Task: estimate the HISS result for Pb5SnS4Se2 [No. 164].
Answer: calculated Eg 0.7 eV

Task: estimate the DD-r2SCANH result for Cd2Ga2S5 [No. 164].
Answer: calculated Eg 1.9 eV

Q: What does TPSSh give for Ag2NaInBr4 [P2/m] (on the lattice of K2NaInBr4)?
A: The calculated Eg is 2.8 eV.

Q: What does HISS+SOC give for AlTaPt2 [No. 25] (keeping the MgTaPt2 lattice)?
A: The calculated Eg is 0.0 eV.

Task: estimate the AM05 result for Cu2GaAlSe4 [No. 82] (shear strain of +5.4% between the [110] and [001] directions).
Answer: calculated Eg 0.5 eV
When unstrained CuAl0.5Ga0.5Se2 (alloy) is measured, the band gap is 2.21 eV (single crystal, 10 K, from A exciton series, wavelength-modulated reflectivity).

Q: What does rVV10 give for GeGaSbSe [No. 156] (remark: doubtful: the gap is so narrow that the bands may be crossed or inverted)?
A: The calculated Eg is 0.0 eV.

Task: estimate the r2SCAN+D3(BJ)-ATM result for Mg5NbO6 [No. 12] (remark: doubtful: a missing or small moment may come from starting with too little spin, or none).
Answer: calculated Eg 0.0 eV

Task: estimate the HSE06+D3(BJ) result for 2H-tin disulfide [No. 164] (shear strain of +0.75% between the [1-100] and [0001] directions).
Answer: calculated Eg 2.2 eV
Experimentally, unstrained SnS2 (P-3m1) has a band gap of 2.31 eV.

Q: What does DFT-HSE06 give for NaICl6 [No. 148]?
A: The calculated Eg is 3.4 eV.

Task: estimate the GW (G0W0 from HSE06) result for Rb2TiBr6 [I4/m] (on the lattice of Rb2ZrBr6).
Answer: calculated Eg 4.1 eV

Task: estimate the DFT-HSE06 result for Cr2IrRh [No. 123].
Answer: calculated Eg 0.0 eV

Task: estimate the GW (G0W0 from r2SCAN) result for zinc-blende ZnS [F-43m] (+1.6% biaxial strain in the (110) plane, other dimensions held).
Answer: calculated Eg 3.4 eV
As measured, unstrained ZnS (cubic, F-43m) has a band gap of 3.8 eV (single crystal).

Q: What does r2SCANh give for InGa2AlAs4 [No. 25]?
A: The calculated Eg is 1.4 eV.

Q: What does DFT-PBEsol give for KCuCl2 [No. 166] ((0001)-plane biaxial strain: -1%)?
A: The calculated Eg is 3.1 eV.

Task: estimate the optB88-vdW result for RbBiS2 [No. 160] (keeping the CsBiS2 lattice).
Answer: calculated Eg 1.4 eV
Experiment gives unstrained RbBiS2 (R-3m) a band gap of 1.36 eV (300 K, thermal gap).

Q: What does HISS give for Sc2TiN3 [No. 164]?
A: The calculated Eg is 0.0 eV.

Task: estimate the HISS+SOC result for Ca2Ge3O8 [No. 12].
Answer: calculated Eg 6.1 eV

Task: estimate the r2SCAN+SOC result for GaAl2N3 [No. 44].
Answer: calculated Eg 3.8 eV
Experiment gives GaAl2N3 (alloy, P63mc) a band gap of 4.87 eV (film, optical transmittance and reflectance).

Q: What does DFT-HSE06 give for ZnAu [R-3m] (4 + 4 superlattice)?
A: The calculated Eg is 0.0 eV.
Experimentally, ZnAu (CsCl type, Pm-3m) has a band gap of 0 eV (a metal, no gap).

Task: estimate the DFT-r2SCAN result for KCuO [No. 139].
Answer: calculated Eg 1.6 eV

Q: What does PBEsol+DMFT give for Ti2WAl9 [Fmmm]?
A: The calculated Eg is 0.0 eV.

Q: What does HSE12s give for AuSb [No. 11]?
A: The calculated Eg is 0.0 eV.

Q: What does PBEsol+D3(BJ) give for CaCuO2 [P4/mmm] (+2% uniaxial strain along [100])?
A: The calculated Eg is 0.0 eV.
Measurements on unstrained CaCuO2 (P4/mmm) find a band gap of 1.5 eV.

Task: estimate the r2SCAN+rVV10 result for CoSbS4 [No. 12].
Answer: calculated Eg 0.6 eV